Experimentally, Tl6TeO12 (R-3) has a volume of 13.32 Å³/atom (diffraction). Tl6TeO12 (R-3) was studied in r²SCAN, where its average volume per atom equals 14 Å³/atom.
Within r²SCAN+rVV10, Be2GeS4 (I-4) is found to have an average volume per atom of 17 Å³/atom.
Within r²SCAN, Tb11CdAuGe8Si3O42 (C2/m) is found to have an average volume per atom of 11 Å³/atom.
Experimentally, Na3PS4 (P-421c) has a volume of 21.44 Å³/atom (300 K, diffraction). tetragonal sodium tetrathiophosphate was studied in r²SCAN+rVV10, where its average volume per atom equals 21 Å³/atom.
Within r²SCAN, intermetallic Pd3Ag2Au3 (I-4m2) is found to have an average volume per atom of 16 Å³/atom.
HgCdZn2S4 (I-42m) was studied in r²SCAN, where its average volume per atom equals 22 Å³/atom.
Within r²SCANh, the neodymium protactinium oxide NdPaO4 (R-3m) is found to have an average volume per atom of 14 Å³/atom.
Within r²SCAN+rVV10, PbSn3O8 (P2) is found to have an average volume per atom of 12 Å³/atom.
Within r²SCAN+rVV10, the ruthenium iridium gallium germanide RuIr3GaGe3 (R3) is found to have an average volume per atom of 15 Å³/atom.
Within r²SCAN, La6Al14Sn18Ge2Sb19 (P-3m1) is found to have an average volume per atom of 32 Å³/atom.
Within r²SCAN, the lead tin oxide PbSnO2 (P4mm) is found to have an average volume per atom of 19 Å³/atom.
YScZrB6 (P6mm) was studied in r²SCAN, where its average volume per atom equals 11 Å³/atom.